Simulation summary

HSE06 predicts that MoWTeSe3 (Cm) has a calculated bandgap energy of 1.19 eV.
Experimentally, VCu3S4 (P-43m) has a volume of 19.59 Å³/atom (diffraction). r²SCANh predicts that sulvanite VCu3S4 has a volume of 19.6 Å^3/atom.
r²SCAN predicts that La2O2Te (I4/mmm) has a static k value of 21.5.
DD-r²SCANH with spin-orbit coupling predicts that Ga2BaTe4 (I422) has a calculated bandgap energy of 1.12 eV.
r²SCAN gives Ni3Hf2Si5 (Ibam) a bulk modulus B of 183 GPa.
r²SCAN+U predicts that VBO4 (I-4) has a magnetic moment per atom of 0.00 Bohr magnetons per atom.
r²SCAN predicts that a neutral sulfur monovacancy in CdCa3S4 (Pm-3m) (S-rich) has a ΔEf of 3.08 eV.
r²SCAN+rVV10 gives Ba2SF2 (P-3m1) a D_calc of 4.65 g/cc, a signed distance to the hull of all other phases (positive above) of 16 meV atom⁻¹ and a cohesive energy per atom of 5.36 eV/atom.
r²SCAN gives La3AsSe3 (R3c) a D_calc of 6.37 g/cc, a signed distance to the hull of all other phases (positive above) of -13 meV atom⁻¹ and a cohesive energy per atom of 5.39 eV/atom.
r²SCAN predicts that the (100) surface of WRu2Ir (Ama2) has a WF of 4.91 eV.
r²SCAN gives AlPt9 (P-1) a magnetic moment per atom of 0.00 Bohr magnetons per atom.
r²SCAN, against HSE06's band edges predicts that C on N's site in ZnGa2SiN4 (Pmn21) has a position of the defect's donor level below E_CBM of 3.67 eV, a depth of the impurity acceptor level above the top of the valence band of 1.66 eV and a deepest defect level measured from the nearest band edge of 1.66 eV.
RPBE against the same structure relaxed again gives Nb2O5 (C2/m) (compare: structure) a RPBE energy relative to the lower-energy structure reported for its trial of -15 meV atom⁻¹.
As measured, Sr2Si5N8 (Pmn21) has an optical gap of 4.68 eV (at an unstated temperature, by diffuse reflection, on a powder) and an optical gap of 4.4 eV (approximate, reflection spectrum). HSE06 predicts that Sr2Si5N8 (Pmn2_1) has a calculated smallest direct gap of 4.50 eV and a calculated E_gap with SO coupling of 4.46 eV.
r²SCAN+rVV10 gives Cd2SiS4 (I-42m) a D_calc of 3.73 g/cc, a signed distance to the hull of all other phases (positive above) of 7 meV atom⁻¹ and a cohesive energy per atom of 3.61 eV/atom.
r²SCAN+rVV10 gives Cd14SnTe16 (I-42m) a D_calc of 5.75 g/cc, a signed distance to the hull of all other phases (positive above) of 33 meV atom⁻¹ and a cohesive energy per atom of 2.46 eV/atom.
r²SCAN+rVV10 gives UMgO2Cl4 (C2/m) a volume of 21.8 Å^3/atom.
B3LYP gives Sn12Ge11OsO48 (Cmmm) a calculated bandgap energy of 1.75 eV.
r²SCAN gives RuCo2 (Cmcm) a formation enthalpy of 0.19 eV/atom.
r²SCAN predicts that a neutral selenium monovacancy in Al2Ca4Sb2Se3 (P-3m1) (Se-rich) has a ΔEf of 5.16 eV.
HSE06 predicts that ScIn(PO4)2 (I-4m2) has a calculated bandgap energy of 5.95 eV.
HSE06 gives SrSiO2(OH)2 (Cc) a calculated smallest direct gap of 7.00 eV.
r²SCAN+rVV10 gives AuTlSb (Pna21) a formation enthalpy of -0.10 eV/atom.
r²SCAN predicts that TlHg3 (Cmcm) has a D_calc of 11.94 g/cc, a signed distance to the hull of all other phases (positive above) of 43 meV atom⁻¹, a cohesive energy per atom of 0.86 eV/atom and a DOS(EF) of 0.36 per eV per atom.